With PET-OMat-S (machine-learned potential), we obtain for Nb2MoRu (P4/mmm) a volume of 16.5 Å³/atom.
With PBEsol, we obtain for calcium platinum rhodium silicide (Ca₂PtRhSi₂) (P2₁/m, monoclinic) a volume of 19.3 Å³/atom.
With PBEsol, we obtain for Mo2RhNi (P4/mmm) a volume of 13.5 Å³/atom.
Calculations on ZrNbSiGe (Pmmm) (-0.5% biaxial strain in the (100) plane) with PET-OMat-S (machine-learned potential) yield a volume of 17.6 Å³/atom.
With GFN1-xTB (tight binding), we obtain for gallium aluminum arsenide (GaAl₄As₅) (I4̄m2, tetragonal) (+2% uniaxial deformation along [110]) a volume of 22.3 Å³/atom.
Calculations on NbNi2Cu3Al2 (P3m1) with PBEsol yield a volume of 13.1 Å³/atom.
With EAM (force field), we obtain for the Co-Ni-Cu compound Co₃Ni₂Cu₂ (R3m, rhombohedral) (at a pressure of 6 GPa) a volume of 10.9 Å³/atom.
Calculations on PbAl2SnO6 (Amm2) with HSE06 yield a volume of 11.2 Å³/atom.
With r2SCAN, we obtain for BaRhSO6 (P312) a volume of 13.4 Å³/atom.
With PET-OMat-S (machine-learned potential), we obtain for Ga5AlN6 (Pmm2) a volume of 11.6 Å³/atom.
Calculations on UNi2In (Fm-3m) (+3.6% biaxial strain in the (001) plane) with LDA yield a volume of 16.5 Å³/atom.
Calculations on ZnSb₂O₆ (zinc antimonate) (C2/m, monoclinic) with r2SCAN yield a volume of 12.2 Å³/atom. Measurements on ZnSb2O6 (P42/mnm) find a volume of 11.19 Å³/atom (diffraction).
With MACE-MPA-0 (machine-learned potential), we obtain for cobalt ruthenium aluminum germanide (Co₃Ru₃Al₅Ge) (Cmm2, orthorhombic) a volume of 12.7 Å³/atom.
With PBEsol, we obtain for the Ag-Au-Al-Sn compound AgAu₄AlSn₂ (Pmm2, orthorhombic) a volume of 18.7 Å³/atom.
Calculations on C2H6N10O2 (P-1) (at 6 GPa) with rVV10 yield a volume of 7.6 Å³/atom. Measurements on C2H6N10O2 (P-1) at ambient pressure find a volume of 8.73 Å³/atom (153 K, diffraction).
With PET-OMat-S (machine-learned potential), we obtain for PtPdNi5 (Imm2) a volume of 12.3 Å³/atom.
Calculations on the Fe-Ni compound FeNi (R3̄m, rhombohedral) with SevenNet-l3i5 (machine-learned potential) yield a volume of 11.3 Å³/atom. As measured, FeNi (P4/mmm) has a volume of 11.49 Å³/atom (diffraction).
Calculations on Nb (columbium) (-0.8% (110) biaxial strain) with HSE06 yield a volume of 17.8 Å³/atom. When unstrained Nb (Im-3m) is measured, the volume is 17.98 Å³/atom (diffraction).
Calculations on C₆H₁₄N₈NiO₂ (P2₁/c, monoclinic) (at a pressure of 2 GPa) with rev-vdW-DF2 yield a volume of 8.0 Å³/atom. Experiment gives C6H14N8NiO2 (P21/c) at ambient pressure a volume of 8.97 Å³/atom (100 K, diffraction).
Calculations on BaCaPd2Si2 (P4mm) with OFR2 yield a volume of 22.9 Å³/atom.
With PBEsol, we obtain for CaO4 (C2/c) a volume of 10.8 Å³/atom.
With HSE06+D3, we obtain for Ga2IBr (C2/m) (-1.6% biaxial strain in the (001) plane) a volume of 35.5 Å³/atom.
Calculations on S₂Se₂V₅ (C2/m, monoclinic) (+1.2% (001) biaxial strain) with r2SCAN yield a volume of 15.1 Å³/atom.
With MACE-MPA-0 (machine-learned potential), we obtain for SnGe4Se3Te2 (I4mm) a volume of 26.1 Å³/atom.